Compound	Space group	Case	measured	Functional	Remark	Result
Y2Sc2InN5	R3m	+1% biaxial strain in the (0001) plane	-	PET-OMat-S+D3(BJ) (machine-learned potential)	-	volume per atom 12.9 Å3/atom
Co1 Fe3 Pd2	#156	-	-	GGA-PBEsol	-	largest local spin magnetic moment μ_spin 2.767 μB
Na4 O3 Sn1	#9	(100) in-plane biaxial strain of -0.8%	-	MACE-MPA-0+D3(BJ) (machine-learned potential)	-	volume per atom 16.2 Å3/atom
Li6PBi	P-6m2	-0.75% biaxial strain in the (0001) plane	-	GGA-PBEsol	doubtful: the gap is so narrow that the bands may be crossed or inverted	theoretical minimum direct band gap 1.065 eV
Cd2 Mg1 Te3	#156	-	-	PET-OMat-S (machine-learned potential)	without LO-TO splitting	top zone-centre optical mode 249 1/cm
Hg1 I4 Na2	#82	-	-	r²SCAN	-	mass per unit volume 4.072 g/cm³; ⟨dNN⟩ 2.907 Å; a 6.801 Å; c-axis lattice parameter 13.30 Å; mean Na-site bond distance (CN = 4) 3.074 Å
Co1 Cu1 Li4 O4	#10	(001) in-plane biaxial strain of -1%	-	MACE-MPA-0 (machine-learned potential)	-	volume per atom 9.6 Å3/atom
Ni2 Si1 Te1 Y2	#160	-	-	LDA	-	theoretical VBM–CBM gap 0.36 eV
Ca3 Lu1 Ni1 O6	#167	-	-	PBE+U	-	largest local spin magnetic moment μ_spin 1.440 μB
In2AlAsSb2	F222	+1.5% biaxial strain in the (001) plane	-	GGA-PBEsol	-	theoretical VBM–CBM gap 0.00 eV
Ag3 Se2 Ta1 Te2	#35	-	-	PBE+SOC	-	theoretical VBM–CBM gap 1.19 eV
Hg2 Mg1 Se1 Te2	#156	[0001]–[112̄0] shear strain: +2.25%	-	r²SCAN	-	⟨dNN⟩ 2.715 Å; distance from tellurium to the closest atom in its first coordination shell 2.778 Å; maximum distance from Te to its first-shell neighbors 2.838 Å
In2 Li1 Ru1	#225	-	-	GGA-PBE	-	lowest Γ-point phonon frequency excluding acoustic modes (imaginary reported as negative) 141.6 1/cm
rutile titanium dioxide	#136	-	volume = 10.41 Å³/atom (diffraction)	rSCAN	-	volume per atom 10.4 Å3/atom
monoclinic cesium dihydrogen phosphate	#11	-3% [001] uniaxial strain	unstrained CsH2PO4 (P21): highest zone-centre phonon = 2680 cm⁻¹ (80 K, Raman)	r²SCAN	without LO-TO splitting	top zone-centre optical mode 2947 1/cm
Ge3 Pt4	#12	-	-	GGA-PBE	-	volume per atom 17.6 Å3/atom
Ni1 Pt1	#166	-	Ni0.5Pt0.5 (alloy, Fm-3m): ordered moment = 0.28 μB (for Ni, magnetic diffuse neutron scattering)	WC	-	DOS within ~0.2 eV of EF 1.509 states/eV per atom; average Fermi velocity 3.242 10⁵ m/s; spin polarization near EF -65.28 %; largest local spin magnetic moment μ_spin 0.798 μB
low quartz (silica)	-	-	formation enthalpy = -910.94 kJ/mol (alpha quartz)	GGA-PBE	-	ΔHf -2.76 eV atom⁻¹
Pt3SSe5	P3m1	-	-	r²SCAN	-	DOS within ~0.2 eV of EF 0.151 states/eV per atom
Al2 B3 Ti4 V1	#166	-	-	GGA-PBE	-	ΔHf -0.37 eV atom⁻¹
GeSn2N4	P21/m	+1% uniaxial strain along [001]	-	HSE06@PBE	-	theoretical VBM–CBM gap 1.78 eV
F12 Ni3 Rb4 Zn1	#229	-	-	PBE+U	-	magnetic moment 0.10 Bohr magnetons per atom
Ge2 Mo1 Si2 W1	#38	(001) in-plane biaxial strain of -0.5%	-	GGA-PBE	-	theoretical VBM–CBM gap 0.00 eV
SnGeSe2	-	sheet, +3% biaxial strain in its plane	-	rev-vdW-DF2	-	valence band maximum below the vacuum level 5.24 eV